First-principles data

We ran HSE06 on a (100) film of RuB2 (about 10 Å thick, with Fe for the outermost Ru) and found that its work function is 4.98 eV.

When neutral Au_I (site 1 of 2) in monoclinic RbAuI4O12 [C2] (supercell of 36 atoms) is calculated with HSE06, the calculated widest gap near the Fermi level is 2.823 eV, the calculated gap between filled and empty levels is 2.823 eV, the net spin moment of the cell is 2 μB and the largest spin moment on one atom is 0.835 μB. In experiments on undoped RbAuI4O12 (C2), the band gap is 2.5 eV.

We ran rev-vdW-DF2 on a two-dimensional crystal of rhombohedral CaTlSCl [R3m] (1L) and found that its hole mass (harmonic mean over directions) is 5.285 m_e.

When neutral v_Rh (site 2 of 5) in orthorhombic WRh5 [Amm2] (supercell of 36 atoms) is calculated with r2SCAN, the mean outward shift of the defect site's first shell of neighbours is -0.039 Å and the largest shift of a host atom is 0.072 Å.

We ran SevenNet-0 (machine-learned potential) on orthorhombic CoPTe [Pbca] and found that its bulk modulus is 94 GPa.

We ran PBEsol on the (100) surface plane of tetragonal LaMnSi [P4/nmm] (film 6.0 angstroms in thickness) and found that its net moment is 0.54 μB/atom.

We ran PBEsol on the (110) surface of Mo3Cr4 [I4/mmm] (4.2 Å film) and found that its density of states within about 0.2 eV of the Fermi level is 1.265 states/eV per atom.

We ran r2SCAN on the (110) surface plane of tetragonal Ta4Ru [I4/m] (film 10.2 angstroms in thickness) and found that its work function is 4.06 eV.

When a neutral Ni vacancy (next to 5 Si and 3 Ti) in Ti2CoNi2Si4 [P3m1] (36-atom cell) is calculated with r2SCAN, the density of states within about 0.4 eV of the Fermi level is 0.339 states/eV per atom.

When Ge substituting for Sn (site 1 of 3) in Zn3Al2Sn3N8 [Pm] (1 in 6) is calculated with PBEsol, the density of states within about 0.4 eV of the Fermi level is 0.120 states/eV per atom.

When the (110) surface plane of tetragonal MgMn2Rh3 [P4/mmm] (film 8.5 angstroms in thickness) is calculated with HSE06, the net moment is 1.74 μB/atom.

We ran r2SCAN on the (110) surface plane of orthorhombic Mo2C (film 3.7 angstroms in thickness) and found that its work function is 3.50 eV. In the lab, Mo2C (phase not stated) shows a work function of 4.74 eV.

When the (100) surface of ZnP2 [Pna21] (4.6 Å film) is calculated with PBEsol, the surface energy is 0.61 J/m2.

When cubic CsKLiAlH6 [F-43m] is calculated with PBEsol, the static permittivity is 12.9.

When a two-dimensional crystal of monoclinic ordered MoSe0.5Te1.5 [C2/m] (2L) is calculated with r2SCAN+rVV10, the cleavage energy is 0.36 J/m2.

When the (11-20) surface of Y2SSeH2 [P-3m1] (3.8 Å film) is calculated with HISS, the calculated band gap is 2.79 eV.

We ran LDA on a neutral S vacancy (next to 3 Zn) in a sheet of ZnIn2S4 (28-atom cell) (remark: doubtful) and found that its work function is 4.88 eV.

When Sn_Al in tetragonal CuZn2AlTe4 [I-42m] (1 out of 5) is calculated with r2SCAN, the substitution energy is 1.71 eV.

We ran HSE03 on Sr_Rb (next to 3 Bi and 6 K) in hexagonal Rb2K4SbBi [P-6m2] (dopant: Sr, 12.5%) (remark: doubtful) and found that its net spin moment of the cell is 0.990 μB.

When neutral v_Ni in tetragonal MoRu2Ni [P4/mmm] (supercell of 32 atoms) is calculated with r2SCAN, the density of states within about 0.4 eV of the Fermi level is 0.829 states/eV per atom.

We ran r2SCAN on the (100) surface plane of orthorhombic GaAl2PSb2 [Imm2] (film 10.5 angstroms in thickness) and found that its surface energy is 0.64 J/m2.

We ran r2SCAN on trigonal Mn2GeI6 [P-31m] (remark: not the ground state) and found that its calculated widest gap near the Fermi level is 2.324 eV and its calculated gap between filled and empty levels is 2.324 eV.

When a two-dimensional crystal of trigonal Nb3TeCl7 [P-3m1] (1L) is calculated with HSE06+D3(BJ) (remark: doubtful), the electron affinity is 4.38 eV.

We ran HSE06 on the (100) surface plane of orthorhombic Hf2AlSi2 [Immm] (film 7.7 angstroms in thickness) and found that its calculated band gap is 0.00 eV.

When Pd4Se7S [P3m1] is calculated with HSE06+D3(BJ) (remark: doubtful: it includes the strain energy of another functional's geometry), the energy of formation is -0.32 eV/atom.

We ran r2SCAN+D3(BJ) on trigonal CeH2P2O6 [P-3m1] and found that its energy of formation is -2.27 eV/atom.

We ran BEEF-vdW on Cu substituting for Mn in θ-MnN [I4/mmm] (1 in 16) and found that its density of states within about 0.4 eV of the Fermi level is 0.413 states/eV per atom, its spin polarisation near the Fermi level is 5.67 %, its net spin moment of the cell is 4.343 μB and its largest spin moment on one atom is 3.264 μB.

When the (110) surface plane of cubic TiMnIrSn [F-43m] (film 4.4 angstroms in thickness) is calculated with HSE06 (remark: doubtful), the calculated band gap is 0.00 eV.

When the (100) surface plane of monoclinic CaBiS2Br [C2/m] (film 13.2 angstroms in thickness) is calculated with PBEsol, the electron affinity is 4.25 eV.

When cubic HfCrFeAl [F-43m] is calculated with PBEsol, the Poisson's ratio (Hill average) is 0.252, the longitudinal speed of sound in a polycrystal is 5.664 km/s, the transverse speed of sound in a polycrystal is 3.260 km/s and the elastic Debye temperature is 446.6 K.

We ran r2SCAN on the (100) surface plane of orthorhombic Au3In5Sn [Imm2] (film 9.2 angstroms in thickness) and found that its work function is 4.33 eV.

When N_C (site 2 of 7) in rhombohedral TaSi6C7 [R3m] (dopant: N, 14.3%) is calculated with GFN1-xTB (tight binding), the density of states within about 0.4 eV of the Fermi level is 0.238 states/eV per atom.